Benchmark for Os2B3 (P63/mmc)

Lattice constant a
- calculated, r2SCAN meta-GGA: 2.928 Å
- experiment: 2.909 Å

Density
- calculated, r²SCAN+rVV10: 14.42 g/cm³
- calculated, r2SCAN meta-GGA: 14.35 g/cm³
- calculated, DFT (PBE): 14.18 g/cm³
- experiment: 14.48 g/cm³ (hexagonal, theoretical density from lattice)

Bulk modulus
- calculated, PET-OMAD-S (machine-learned potential): 329.9 GPa
- calculated, MACE-MPA-0 (machine-learned potential): 314.6 GPa
- calculated, DFT (PBE): 339 GPa
- calculated, r2SCAN meta-GGA: 356 GPa
- calculated, DFT (PBEsol): 356.9 GPa
- calculated, HSE06 hybrid DFT: 371.1 GPa
- experiment: 402 GPa (295 K, energy-dispersive XRD in a Paris-Edinburgh cell to 5.4 GPa)
- experiment: 396 GPa (equation of state)
- experiment: 397 GPa (powder, synchrotron XRD in a diamond anvil cell to 358 GPa)

Lattice constant c
- calculated, r2SCAN meta-GGA: 12.88 Å
- experiment: 12.945 Å
- experiment: 12.921 Å (neutron powder diffraction)
- experiment: 12.91 Å (hexagonal)